PET-OMAD-S (machine-learned potential) run on monoclinic HfO2 [P21/c] finished: volume = 11.3 Å³/atom [experimental value: volume 11.53 Å³/atom (diffraction)]
DFT-PBEsol run on sodium nickel oxide [No. 194] finished: volume = 11.6 Å³/atom [experimental value: NaNiO2 (C2/m): volume 9.98 Å³/atom (diffraction)]